Calculated properties

Formula  Symmetry  Case  Theory  Remark  Result  experimental value
In2GaAlAs4  Pmm2, no. 25  biaxially strained by +1.5% in the (100) plane  DFT (PBE)  -  average volume per atom 27.1 Å^3/atom  -
Ti2GaAl  Cmmm  -0.75% uniaxial strain along [010]  DFT (PBE)  -  maximum distance from Al to its first-shell neighbors 2.830 Å; strain averaged over the two transverse directions 0.246 %  -
PtPdZn2  Pmmm  +2% biaxial strain in the (001) plane  WC  -  average volume per atom 14.2 Å^3/atom  -
Ge9C  R3m  -  DFT (PBE)  without LO-TO splitting  highest optical phonon frequency at Γ 591 1/cm  -
zircon-type yttrium arsenate  -  uniaxially strained by +1.6% along [100]  DFT (PBE)  without LO-TO splitting  highest optical phonon frequency at Γ 830 1/cm  unstrained YAsO4 (I41/amd): highest zone-centre phonon 888 cm⁻¹ (powder, Raman)
CuGe2TiO5  P3m1, no. 156  -  DFT (PBE)  -  calculated band gap Eg 0.00 eV  -
AgSbCl4  P3m1  -  DFT (LDA)  -  E_form -0.69 eV per atom  -
L10 MnGa  -  P = 3 GPa  DFT (LDA)  -  DOS near EF (about ±0.2 eV) 0.502 states/eV per atom; Fermi velocity averaged over the Fermi surface 4.915 10⁵ m/s; DOS spin polarization near EF -28.34 %; maximum site-projected spin moment 2.414 μ_B  -
AlTa3  R-3m, no. 166  -  DFT (PBEsol)  -  average volume per atom 17.2 Å^3/atom  -
GeSc2Te4  Cmme, no. 67  -  PBE0  doubtful: it includes the strain energy of another functional's geometry  ΔE vs. I-4m2 order 12.07 meV/atom  -
SnHfO4  Cmmm, no. 65  -  PET-OMat-S+D3(BJ) (machine-learned potential)  -  average volume per atom 12.5 Å^3/atom  -
Ge2ZrTiO6  P4/mmm  at 6 GPa  SevenNet-0 (machine-learned potential)  -  average volume per atom 12.7 Å^3/atom  -
CoPt3Si4  Pm, no. 6  biaxially strained by +0.5% in the (001) plane  DFT (r2SCAN)  -  maximum distance from Co to its first-shell neighbors 2.885 Å; strain perpendicular to the (001) plane -0.422 %  -
WRe3Se5Te3  P3m1, no. 156  -  DFT (r2SCAN)  -  magnetic moment 0.23 μB per atom  -
TiTaVSi6  P2  -  rSCAN  -  DOS near EF (about ±0.2 eV) 0.280 states/eV per atom  -
Ti6ZnAlC2  P4/mmm, no. 123  -  MACE-MPA-0 (machine-learned potential)  -  average volume per atom 14.1 Å^3/atom  -